We ran PBEsol on InP and found that its average volume per atom is 25 Å^3/atom. As measured, it has a volume of 25.41 Å³/atom (diffraction).

We ran HSE06 on MoNa$_2$O$_2$S$_2$ (C2/c) and found that its average volume per atom is 22 Å^3/atom.

We ran PET-MAD-S 1.6+D3(BJ) (machine-learned potential) on GaIn$_2$P$_2$As (I$\bar{4}$m2) (-1.5% biaxial strain in the (001) plane) and found that its Tr(κ$_L$)/3 at 300 K is 21.76 W m⁻¹ K⁻¹, its in-plane (⊥ c) lattice thermal conductivity at 300 K is 24.90 W m⁻¹ K⁻¹ and its directionally averaged lattice thermal conductivity at 300 K without isotope scattering is 21.97 W m⁻¹ K⁻¹.

When AuIn2 (P4/mmm) is calculated with r²SCAN (remark: doubtful), the average v$_F$ is 10.39 10⁵ m/s.

We ran PBEsol on Ga$_2$AuLa$_3$ (P4/mmm) and found that its polycrystalline shear modulus in the Voigt-Reuss-Hill approximation is 22.07 GPa, its modulus of elasticity (Hill average) is 59.19 GPa, its elastic stiffness coefficient c$_{11}$ is 84.14 GPa, its elastic stiffness coefficient c$_{12}$ is 54.04 GPa, its elastic stiffness coefficient c$_{13}$ is 52.94 GPa and its elastic stiffness coefficient c$_{33}$ is 72.23 GPa.

We ran MS-B86bl on HfTiZnIn (P4mm) (-1.2% biaxial strain in the (001) plane) and found that its average volume per atom is 18 Å^3/atom.

We ran M06-SX on FrNa2AsSe4 (I-42m) (on the lattice of FrNa2AsS4) and found that its calculated band gap is 2.5 eV.

We ran r²SCAN on SnCdK$_2$S$_4$ (C2) and found that its average volume per atom is 29 Å^3/atom.

When PtRhMoTa (Pmmm) is calculated with PET-OMat-S (machine-learned potential), the E$_f$ is -0.5 eV/atom.

When AgNaC$_2$ (P4/mmm) is calculated with DD-r²SCANH, the calculated smallest direct gap is 3.619 eV.

We ran rVV10 on AlInO$_3$ (Cmc2$_1$) and found that its effective mass of electrons is 0.28 mₑ.

We ran r²SCAN on Hg$_2$Cd$_3$ZnSe$_4$Te$_2$ (Cm) and found that its highest Γ-point phonon frequency of the simulation cell is 182.6 cm-1 and its alloy formation enthalpy from the P3m1 parent compounds Cd$_2$HgSe$_2$Te and Zn$_2$HgSe$_2$Te is 7.273 meV atom⁻¹.

We ran rMS-RPBEl on ordered Si$_{0.5}$Ge$_{0.125}$Sn$_{0.375}$ (R3) and found that its E$_f$ is 0.3 eV/atom.

When SnSi$_2$CGe$_2$ (Imm2) is calculated with HSE06, the calculated band gap is 0.0 eV.

We ran PBEsol on InSrBa$_2$N (P4/mmm) and found that its E$_f$ is -0.4 eV/atom.

We ran PBE0 on Ca$_2$SbBr (R$\bar{3}$m) and found that its calculated smallest direct gap is 2.169 eV.

We ran GFN1-xTB (tight binding) on ordered Sn$_{0.1}$Si$_{0.5}$Ge$_{0.4}$ (Imm2) and found that its average volume per atom is 24 Å^3/atom.

We ran PBEsol on ordered Na$_{1.5}$Li$_{0.5}$SrO$_2$ (Cm) (+1% biaxial strain in the (100) plane) and found that its average volume per atom is 15 Å^3/atom.

When Te$_2$Se (R3m) is calculated with r²SCAN+D3(BJ) (remark: doubtful: two programs disagree under rev-vdW-DF2), the Tr(κ$_L$)/3 at 300 K is 2.121 W m⁻¹ K⁻¹, the in-plane (⊥ c) lattice thermal conductivity at 300 K is 2.745 W m⁻¹ K⁻¹, the lattice thermal conductivity in the c direction at 300 K is 0.872 W m⁻¹ K⁻¹ and the directionally averaged lattice thermal conductivity at 300 K without isotope scattering is 2.131 W m⁻¹ K⁻¹.

When MoZrSi$_4$C$_6$ (Pmm2) is calculated with PBEsol, the E$_f$ is 0.0 eV/atom.

When Sc$_2$S$_3$ (R$\bar{3}$) (at 0.5 GPa) is calculated with PBEsol, the static ε$_r$ is 21.

We ran SevenNet-l3i5 (machine-learned potential) on BaCaCdTe3 (barium calcium cadmium telluride) (Cmcm, no. 63) and found that its frequency of the lowest Γ-point optical mode (negative values denote imaginary frequencies) is 17.73 cm-1.

When MgBa$_2$S$_2$I$_2$ (I4/mmm) is calculated with PBEsol, the calculated band gap is 2.3 eV.

When Ca4PBiCl2 (P2/m) is calculated with PBEsol, the bulk modulus B$_0$ is 32 GPa.